DFT results

r²SCAN+rVV10 predicts that BaGa$_2$SiSe$_6$ in P1, triclinic has a mean atomic volume of 26.2 Å³ per atom.
r2SCAN gives Mn4P6N12S in I-43m a mean atomic volume of 12.5 Å³ per atom.
r²SCAN+U predicts that the bismuth iron oxide Bi$_2$Fe$_4$O$_9$ in Pbam, orthorhombic has a mean atomic volume of 13.7 Å³ per atom. In the lab, it shows a volume of 13.43 Å³/atom (diffraction).
r2SCAN gives CuSO$_4$·3H$_2$O in Cc, monoclinic a mean atomic volume of 8.8 Å³ per atom. In experiments on it, the volume is 8.83 Å³/atom (100 K, diffraction).